{"compound": "LaH3O3", "space_group": "P6_3/m", "method": "LDA", "volume [Å³/atom]": 9.4}
{"compound": "Pb5S4Se(010) surface", "space_group": "C2/m", "system": "film 8.6 angstroms in thickness", "method": "rSCAN", "theoretical min. direct gap [eV]": 1.687}
{"compound": "Ti4Fe3Co intermetallic", "space_group": "Im-3m", "method": "GGA-PBE", "volume [Å³/atom]": 13.0}
{"compound": "lithium magnesium osmium oxide LiMgOs2O6", "space_group": "R32", "method": "GGA-PBE", "DOS near EF (about ±0.4 eV) [states/eV per atom]": 0.552, "G_VRH [GPa]": 72.20, "modulus of elasticity (Hill average) [GPa]": 192.1, "maximum zone-centre vibrational frequency of the computational cell [cm^-1]": 655.6, "ν (Hill average)": 0.330, "polycrystalline longitudinal sound velocity [km s⁻¹]": 5.949}
{"compound": "LiPS3(110) surface", "space_group": "C2/m", "system": "film 16.9 angstroms in thickness", "method": "PBE0@PBE", "valence band maximum below the vacuum level [eV]": 7.52}
{"compound": "rutile HfO2(001) surface", "system": "film 8.0 angstroms in thickness", "method": "LDA", "theoretical min. direct gap [eV]": 3.089, "expt.": "bulk HfO2 (monoclinic, P21/c): smallest direct gap = 5.61 eV (powder, 300 K, diffuse reflectance)"}
{"compound": "GaIn4P3As2", "space_group": "Cm", "system": "neutral indium-on-phosphorus antisite defect (InP) (site 1 of 3), 30-atom simulation cell", "method": "GGA-PBEsol", "mean radial shift ⟨Δr⟩ of the defect's first neighbours (negative if inward) [Å]": 0.157, "maximum atomic displacement in the host lattice [Å]": 0.177}
{"compound": "Sn2S3Se", "space_group": "Cm", "system": "isolated sheet, 1L", "method": "HSE06@PBE", "theoretical min. direct gap [eV]": 1.950}
{"compound": "AlGaIn2AsN3", "space_group": "Pm", "method": "GGA-PBE", "crystallographic density Dx [g/cm^3]": 5.699, "mean NN distance [Å]": 2.059, "unit-cell parameter a [Å]": 5.815, "b lattice parameter [Å]": 3.536, "length of lattice vector c [Å]": 6.285, "lattice angle β of the conventional cell [deg]": 91.47}
{"compound": "Nb4PBr", "space_group": "P4mm", "method": "GGA-PBE", "formation energy per atom [eV per atom]": -0.35}
{"compound": "pyrite-type OsSe2", "system": "neutral osmium-on-selenium antisite defect (OsSe), 24-atom simulation cell", "method": "rev-vdW-DF2", "remark": "doubtful", "DOS near EF (about ±0.4 eV) [states/eV per atom]": 0.256}
{"compound": "scandium gallium oxide ScGaO3", "space_group": "C2/m", "system": "(001) surface plane, film 17.6 angstroms in thickness", "method": "LDA", "E_vac − E_CBM [eV]": 4.60}
{"compound": "LaYCl6", "space_group": "P-6", "method": "PET-OMat-S+D3(BJ) (machine-learned potential)", "volume [Å³/atom]": 24.6}
{"compound": "calcium beryllium germanide CaBe2Ge2", "space_group": "P4/nmm", "method": "GGA-PBEsol", "DOS near EF (about ±0.4 eV) [states/eV per atom]": 0.154}
{"compound": "AlB3P2Sb2", "space_group": "Cmm2", "system": "germanium incorporated on the boron sublattice (GeB) (next to 2 P and 2 Sb), 1 out of 12", "method": "optB88-vdW", "DOS near EF (about ±0.4 eV) [states/eV per atom]": 0.101}
{"compound": "NbTiCN", "space_group": "I-4m2", "system": "neutral nitrogen vacancy (VN) (next to 2 Nb and 4 Ti), 32-atom supercell, elemental reference states", "method": "PBE+D2", "remark": "doubtful: it includes the strain energy of another functional's geometry", "ΔEf [eV]": 2.46}
{"compound": "zirconium nitride ZrN", "space_group": "P6_3/mmc", "system": "(10-10) surface plane, film 11.0 angstroms in thickness", "method": "r²SCAN", "DOS near EF (about ±0.2 eV) [states/eV per atom]": 0.377}
{"compound": "zirconium titanium oxide ZrTi5O6", "space_group": "P-6", "method": "GGA-PBE", "crystallographic density Dx [g/cm^3]": 5.379, "mean NN distance [Å]": 2.043, "unit-cell parameter a [Å]": 5.082, "length of lattice vector c [Å]": 5.888, "average bond length from Ti to its 3 closest atoms [Å]": 2.077, "average bond length from Zr to its 3 closest atoms [Å]": 2.197}
{"compound": "PbCdSTe(11-20) surface", "space_group": "R3m", "system": "film 6.3 angstroms in thickness", "method": "LDA", "valence band maximum below the vacuum level [eV]": 5.18}
{"compound": "rock-salt MgO(110) surface", "system": "film 6.0 angstroms in thickness", "method": "PW91", "remark": "doubtful: it includes the strain energy of another functional's geometry", "E_surf [J/m2]": 2.09, "expt.": "MgO (Fm-3m): mean surface energy = 1.2 J/m² (approximate)"}
{"compound": "SnSiO4", "space_group": "Pmmm", "method": "r²SCAN", "maximum zone-centre vibrational frequency of the computational cell [cm^-1]": 936.1}
{"compound": "sodium lanthanum oxide NaLaO2", "space_group": "I4_1/amd", "method": "RPBE", "formation energy per atom [eV per atom]": -2.58}
{"compound": "cobalt silver arsenide CoAgAs4", "space_group": "P2_1/c", "system": "(010) surface plane, film 12.0 angstroms in thickness", "method": "GGA-PBE", "work function φ [eV]": 4.67}
{"compound": "Ga3P2As", "space_group": "I-4m2", "system": "neutral gallium vacancy (VGa) (next to 4 P), 30-atom simulation cell", "method": "LDA", "remark": "doubtful: the moment doesn't fit the electron count, so bands are partly filled on this k-mesh", "M_tot per cell [Bohr magnetons]": 0.877, "maximum local spin moment [Bohr magnetons]": 0.052}
{"compound": "yttrium scandium aluminum nitride YScAlN3", "space_group": "P3m1", "system": "(11-20) surface plane, film 4.8 angstroms in thickness", "method": "GGA-PBEsol", "valence band maximum below the vacuum level [eV]": 3.48}
{"compound": "lead iodide PbI2", "space_group": "P6_3mc", "system": "neutral lead vacancy (VPb) (site 1 of 2), 36-atom cell, Pb-rich growth conditions", "method": "SevenNet-0+D3(BJ) (machine-learned potential)", "ΔEf [eV]": 2.45}
{"compound": "IrRh5 intermetallic", "system": "(100)-oriented film, around 13 Å thick, {111} surface in the parent cubic setting, substitutional Co on the outermost Rh sites", "method": "GGA-PBE", "net spin moment [μ_B/atom]": 0.69}
{"compound": "tungsten molybdenum selenide WMoSe4", "space_group": "Pmma", "system": "isolated sheet, thickness of 4 layers", "method": "PBE+D3(BJ)", "mean NN distance [Å]": 2.530, "thickness d from the bottommost to the topmost atom [Å]": 22.55, "mean layer spacing [Å]": 6.395}
{"compound": "cesium silver titanium fluoride Cs2AgTiF6", "space_group": "Fm-3m", "method": "GGA-PBE", "volume [Å³/atom]": 18.6}
{"compound": "Pt2Ni2SiGe3", "space_group": "Pm", "method": "GGA-PBEsol", "DOS near EF (about ±0.4 eV) [states/eV per atom]": 0.327}
{"compound": "corundum-type In2O3", "space_group": "R-3c", "system": "(0001) surface, 9.8 Å film", "method": "GGA-PBE", "E_vac − E_CBM [eV]": 5.02, "expt.": "In2O3 (Ia-3): electron affinity = 4.5 eV"}
{"compound": "Al4Se3S", "space_group": "P3m1", "system": "iron incorporated on the aluminum sublattice (FeAl) (site 2 of 4), 1 out of 16", "method": "PBE0", "theoretical HOMO-LUMO gap [eV]": 1.451, "maximum local spin moment [Bohr magnetons]": 3.242}